Computed values

## cubic double perovskite Sr2AlTaO6
r2SCAN results
average volume per atom: 11.8 A^3/atom

## LaNi4Al (space group Cmmm, No. 65)
PBEsol results
average volume per atom: 14.3 A^3/atom

## Zn2Al (space group Immm, No. 71)
PBEsol results
average volume per atom: 15.0 A^3/atom

## Hf4TiV (space group Amm2, No. 38)
r2SCAN results
average volume per atom: 20.4 A^3/atom

## NiAg (space group Pmma), spins ferromagnetic
PBEsol results
average volume per atom: 13.5 A^3/atom

## Ti2Rh4Ni2B (space group I4/mmm, No. 139), -1% uniaxial strain along [110]
MACE-MPA-0 (machine-learned potential) results
average volume per atom: 12.9 A^3/atom

## Zn2TiO4 (space group P4322), -0.75% biaxial strain in the (001) plane
HSE06 results
average volume per atom: 10.8 A^3/atom
measured: unstrained Zn2TiO4 (P4322): volume 10.81 Å³/atom (diffraction)

## alpha-NbO2 (space group I4_1/a, No. 88)
rev-vdW-DF2 results
average volume per atom: 11.9 A^3/atom
measured: volume 11.72 Å³/atom (diffraction)

## NbRu8 (space group I4/mmm, No. 139)
PET-MAD-S 1.6 (machine-learned potential) results
average volume per atom: 14.1 A^3/atom

## SnO2 (space group Fd-3m, No. 227), -2.4% uniaxial strain along [110]
HSE06 results
average volume per atom: 14.6 A^3/atom
measured: unstrained SnO2 (P42/mnm): volume 11.92 Å³/atom (diffraction)

## BaAl2Ga2O7 (space group P6_3/m, No. 176), at 1.5 GPa
PET-OMAD-S (machine-learned potential) results
average volume per atom: 12.1 A^3/atom

## SrWF6 (space group Fm-3m, No. 225), started as Fm-3m
vdW-DF-cx results
average volume per atom: 21.0 A^3/atom

## Co2Ni3Al3 (space group P4/mmm)
HSE06 results
average volume per atom: 11.2 A^3/atom

## C3H12AlN (space group R3m), +3.6% biaxial strain in the (11-20) plane
r²SCAN+D3(BJ) results
average volume per atom: 9.6 A^3/atom

## TiMo (space group C2/m, No. 12)
PBEsol results
average volume per atom: 15.5 A^3/atom

## Mn2SbBi (space group R-3m, No. 166)
PET-OMat-S (machine-learned potential) results
average volume per atom: 23.0 A^3/atom